Computed values

Within PBEsol, orthorhombic Ru4Al3Si (Pmmm) is found to have a V/N of 12.9 A^3/atom.
wurtzite indium bismuthide was studied in PBEsol, where its B_0 equals 36 GPa.
Within TPSS, TiN (P-6m2) is found to have a heat of formation of -1.48 eV/atom. Experiment gives TiN (rock-salt (B1), Fm-3m) a formation enthalpy of -338 kJ/mol (293 K).
Within PBE0+SOC, Cd2GaBiO6 (R3) (on the lattice of Cd2AlBiO6) (remark: without LO-TO splitting) is found to have an ω_max(Γ) of 717 cm^-1.
Within r²SCAN+rVV10, tetragonal AgCr2BiBr8 (I422) (remark: not the ground state) is found to have an effective mass of electrons of 1.03 m_0.
Within r2SCAN, tetragonal NiAg2SnTe4 (I-42m) is found to have a heat of formation of -0.11 eV/atom.
tetragonal Sc6Cu4AlIn (I4/mmm) was studied in PET-OMat-S (machine-learned potential), where its lowest zone-centre optic mode frequency (negative when imaginary) equals 29.16 cm^-1.
orthorhombic Zn2SbN3 (zinc antimony nitride) (Cmc2_1) (in the unit cell of Zn2PN3) was studied in r2SCAN, where its calculated lowest direct bandgap equals 1.210 eV. In the lab, Zn2SbN3 (alloy, P63mc) shows a band gap of 1.55 eV (film, 4.25 K, near-band-edge photoluminescence).
monoclinic Sn2Ge3 (C2/m) was studied in r2SCAN (remark: metallic, and in good metals electrons carry most of the heat; the lattice part leaves out scattering by electrons, so may be too high), where its lowest zone-centre optic mode frequency (negative when imaginary) equals 51.93 cm^-1, its average lattice thermal conductivity at 300 K equals 17.50 W/m-K and its isotropic average of the lattice thermal conductivity tensor at 300 K in the absence of isotopic disorder equals 18.60 W/m-K.
Within PBEsol, MnFe2Al3 (P4/mmm) (at 4 GPa) is found to have a total magnetic moment per atom of 0.52 Bohr magnetons per atom.
monoclinic Sb4AsPS4 (Cm) was studied in rVV10, where its heat of formation equals -0.26 eV/atom.
cubic Pd3Si (Pm-3m) was studied in PBEsol (remark: without LO-TO splitting), where its ω_max(Γ) equals 248 cm^-1.
Within PBEsol, hexagonal ScPdSi (P6_3/mmc) is found to have a V/N of 16.0 A^3/atom.
Within HSE06, La3ScS4 (Pm-3m) is found to have a heat of formation of -2.16 eV/atom.
tetragonal Y2O2BrI (P4mm) (shear strain of +6.75% between the [110] and [001] directions) was studied in HSE06+D3, where its calculated electronic band gap equals 4.51 eV.
hexagonal KBC (P6_3/mmc) was studied in r2SCAN, where its V/N equals 11.5 A^3/atom.
Within r2SCAN, Li2AlInSeS3 (P1) is found to have a mass density of 3.109 g/cm3, a mean nearest-neighbour (NN) spacing of 2.349 Å, a unit-cell edge length a of 5.683 Å, a lattice parameter b of 5.741 Å, a c lattice constant of 6.728 Å and a mean Al–neighbor distance (4 nearest neighbors) of 2.295 Å.
orthorhombic NbZrTi2N4 (Pmm2) was studied in mBEEF, where its calculated electronic band gap equals 0.00 eV.
Within r2SCAN, triclinic GaBr2Cl (P1) (remark: doubtful: it includes the strain energy of another functional's geometry) is found to have a heat of formation of -1.10 eV/atom.
Within LDA, trigonal Mg3Ga3Si2TaO14 (P321) (remark: doubtful: it includes the strain energy of another functional's geometry) is found to have a heat of formation of -2.87 eV/atom.
Within PET-OMat-S (machine-learned potential), tetragonal Ta2Nb2GeSi (P4mm) (in the unit cell of Ta2Zr2GeSi) (remark: without LO-TO splitting) is found to have an ω_max(Γ) of 338 cm^-1.
rhombohedral Bi2O3 (bismuth(III) oxide) (R-3c) was studied in PET-OMat-S+D3(BJ) (machine-learned potential), where its average lattice thermal conductivity at 300 K equals 2.687 W/m-K, its lattice contribution to the thermal conductivity normal to the c axis at 300 K equals 2.636 W/m-K, its c-axis component of the lattice thermal conductivity tensor at 300 K equals 2.788 W/m-K and its isotropic average of the lattice thermal conductivity tensor at 300 K in the absence of isotopic disorder equals 2.687 W/m-K.
hexagonal chromium disilicide (+4.5% strain applied along the [11-20] axis) was studied in GW (G0W0@HSE06), where its calculated lowest direct bandgap equals 0.915 eV. Experimentally, unstrained CrSi2 (P6222) has a smallest direct gap of 0.67 eV (optical absorption).
cubic VCu3 (Pm-3m) was studied in HSE06 (remark: without LO-TO splitting), where its ω_max(Γ) equals 246 cm^-1.